With WC, we obtain for TaNbBi2 (Cm) a cell volume per atom of 22.8 A^3/atom. Calculations on Cd<sub>6</sub>TeS<sub>2</sub>Se<sub>3</sub> (C2, No. 5) with PBE0@PBE yield a calculated lowest direct band-gap energy E<sub>dir</sub> of 2.128 eV. Calculations on WSSe (P-6m2, No. 187) (biaxially strained by +1% in the (0001) plane) with LDA yield an electron effective mass of 0.42 mₑ. With PBE+U, we obtain for Mn<sub>2</sub>Rb<sub>2</sub>Cs<sub>2</sub>O<sub>5</sub> (C2/c, No. 15) a ΔH<sub>f</sub> of -1.67 eV per atom. With LDA (VWN), we obtain for Al<sub>5</sub>Lu (P6/mmm, No. 191) a calculated band-gap energy of 0.00 eV. Calculations on Pd<sub>2</sub>TeSe<sub>3</sub> (Pc, No. 7) (-4.5% (001) biaxial strain, out-of-plane dimension fixed) with r²SCAN+rVV10 yield a near-Fermi-level density of states (DOS, window half-width ≈ 0.4 eV) of 0.523 states/eV per atom. Calculations on RbLaSn2O6 (P4/mmm) with PBE yield an electron effective mass of 0.18 mₑ. With HSE06, we obtain for LaKGeO<sub>4</sub> (P4/nmm, No. 129) a calculated lowest direct band-gap energy E<sub>dir</sub> of 3.475 eV. Calculations on NaO<sub>3</sub>Cl (P2<sub>1</sub>/m, No. 11) with HSE06 yield a calculated lowest direct band-gap energy E<sub>dir</sub> of 6.889 eV. With PBEsol, we obtain for MnFeIr3Ni3 (P-4m2) a net magnetic moment μ of 0.74 Bohr magnetons per atom. With PBE+SOC, we obtain for GeSi<sub>3</sub> (R3m, No. 160) a calculated band-gap energy of 0.47 eV. Calculations on HfSSe (P3m1) (-4.5% uniaxial strain along [0001]) with rev-vdW-DF2 yield a cell volume per atom of 22.3 A^3/atom. With PBE, we obtain for pre-perovskite PbTiO3 (I4/m) (-0.75% biaxial strain in the (110) plane) a cell length c of 3.766 angstrom, a density ρ of 6.645 g/cm³, a mean distance to the closest neighbouring atom of 1.926 angstrom, a smallest first-neighbour distance of titanium of 1.774 angstrom, a largest Ti–ligand distance in the first coordination shell of 1.953 angstrom and a lattice strain Δd/d<sub>0</sub> of the (110) planes of 0.592 %. Experiment gives unstrained PbTiO3 (P4mm) a density of 7.9 g/cm³ (single crystal). Experiment gives unstrained PbTiO3 (I4/m) a = 12.385, c = 3.82 Å (293 K, diffraction). With PET-OMAD-S (machine-learned potential), we obtain for Sn<sub>3</sub>SeTe<sub>2</sub> (P-3m1, No. 164) (biaxially strained by -0.75% in the (0001) plane) a lowest ω<sub>opt</sub>(Γ) (< 0 if imaginary) of 32.16 cm⁻¹. Calculations on wurtzite cadmium(II) telluride with PET-OMat-S (machine-learned potential) yield a ΔH<sub>f</sub> of -0.46 eV per atom. Measurements on CdTe (F-43m) find a formation enthalpy of -102 kJ/mol (293 K). Calculations on GaAlO3 (R3) with HSE06@PBE yield a calculated band-gap energy of 5.78 eV. As measured, GaAlO3 (alloy, R-3c) has a band gap of 6.45 eV (film, XPS energy-loss onset). With PET-OMAD-S (machine-learned potential), we obtain for ZnMg<sub>5</sub>Te<sub>6</sub> (P31m, No. 157) (remark: without LO-TO splitting) an ω<sub>max</sub>(Γ) of 256 cm⁻¹. With PBE, we obtain for AlScLa<sub>2</sub>O<sub>6</sub> (P-6m2, No. 187) an electron effective mass of 1.04 mₑ. Calculations on AlIn<sub>3</sub>Sb<sub>4</sub> (Pm, No. 6) (+2% uniaxial strain parallel to [100]) with SevenNet-l3i5 (machine-learned potential) yield a total energy per atom referenced to zero strain of 1.594 meV per atom and a stress along the uniaxial loading direction (positive for tension) of 0.742 GPa. Calculations on WTiLi<sub>2</sub>F<sub>12</sub> (R-3m, No. 166) (+3% (0001) biaxial strain, out-of-plane dimension fixed) with PBE+D3(BJ) yield a total energy per atom referenced to zero strain of 3.520 meV per atom and an average in-plane normal stress (+ tensile, − compressive) of 1.747 GPa. With PBE, we obtain for TiZr<sub>6</sub>Te<sub>2</sub> (P-62m, No. 189) a calculated band-gap energy of 0.00 eV. Calculations on SnMg<sub>2</sub>SiN<sub>4</sub> (I-4, No. 82) (-1.6% uniaxial strain parallel to [001]) with PBE yield an ε<sub>s</sub> of 9.8. With PBEsol, we obtain for LaP<sub>3</sub>O<sub>8</sub> (Cm, No. 8) a cell volume per atom of 12.2 A^3/atom. With rev-vdW-DF2, we obtain for Ge<sub>2</sub>Sc<sub>2</sub>Te<sub>5</sub> (R3m, No. 160) a cell volume per atom of 28.8 A^3/atom. Calculations on Cs<sub>2</sub>TeBrF<sub>6</sub> (Fm-3m, No. 225) with PBEsol yield a near-Fermi-level density of states (DOS, window half-width ≈ 0.2 eV) of 0.404 states/eV per atom. With PET-MAD-S 1.6 (machine-learned potential), we obtain for CdB<sub>4</sub>Ga (Pmmm, No. 47) (remark: without LO-TO splitting) an ω<sub>max</sub>(Γ) of 767 cm⁻¹. Calculations on rock-salt zinc monoxide with r2SCAN (remark: doubtful: it includes the strain energy of another functional's geometry) yield a total-energy difference E − E_P42/mnm of 81.75 meV per atom. With PBEsol, we obtain for V2CO (R-3m) (-4.5% biaxial strain in the (0001) plane) a unit-cell parameter a of 2.793 angstrom, a cell length c of 15.14 angstrom, a density ρ of 6.323 g/cm³, a mean distance to the closest neighbouring atom of 1.998 angstrom, a smallest first-neighbour distance of oxygen of 2.162 angstrom and a largest O–ligand distance in the first coordination shell of 2.162 angstrom. Calculations on HfGeTi2O8 (P2) (+2.4% biaxial strain in the (001) plane) with r2SCAN yield a largest Ge–ligand distance in the first coordination shell of 1.954 angstrom and a lattice strain Δd/d<sub>0</sub> of the (001) planes of -2.719 %. Calculations on GaInO<sub>3</sub> II with LDA yield a calculated lowest direct band-gap energy E<sub>dir</sub> of 1.722 eV. Measurements on GaInO3 (β-Ga2O3 type, C2/m) find a band gap of 3.3 eV (approximate). With WC, we obtain for GaCdLa<sub>2</sub> (Amm2, No. 38) a calculated band-gap energy of 0.00 eV. Calculations on Hf3ZrO8 (Amm2) (-1.6% uniaxial strain along [100]) with optB88-vdW yield a cell volume per atom of 11.0 A^3/atom.